DFT results

Formula	Symmetry	Case	Functional	Remark	Result	experimental value
trigonal InGa3P3Sb	P3m1, trigonal	-0.8% biaxial strain in the (11-20) plane	PBEsol	-	E_strain 1.191 meV per atom; ⟨σ_∥⟩ (tension positive) -1.042 GPa	-
GaAl2BP4	Pmm2	at 4.5 GPa	MS0	-	average volume per atom 17.3 A^3/atom	-
monoclinic Sc2AsSe	C2/m, monoclinic	-	HSE03	-	calculated band gap E_g 0.00 eV	-
InP	P42/mnm	-	PBEsol	without LO-TO splitting	highest optical phonon frequency at Γ 341 cm⁻¹	InP (zinc blende (B3), F-43m): highest zone-centre phonon = 306.9 cm⁻¹ (confocal micro-Raman)
Cd3Al3Sb3S2O	Cm	-	MACE-MPA-0 (machine-learned potential)	-	average volume per atom 25.9 A^3/atom	-
Nb2NiAl3	P63/mmc	-	PBEsol	-	softest optical mode frequency at q = 0 (negative if unstable) 134.0 cm⁻¹; phonon-induced electrical resistivity parallel to the basal plane at 300 K 39.13 μΩ·cm; ρ_c (phonon-limited, 300 K) 9.486 μΩ·cm; EPC constant λ 0.127; electron mean free path (EMFP) at 300 K 14.49 nm	-
cubic barium indium oxide BaIn2O4	Fd-3m, cubic	at 3 GPa	PBEsol	-	calculated band gap E_g 1.72 eV	BaIn2O4 (monoclinic, P21/c) at ambient pressure: band gap = 2.8 eV (powder, diffuse reflectance)
monoclinic SrPbMgO2ICl	Cm, monoclinic	-	HSE06	-	calculated band gap E_g 3.83 eV	-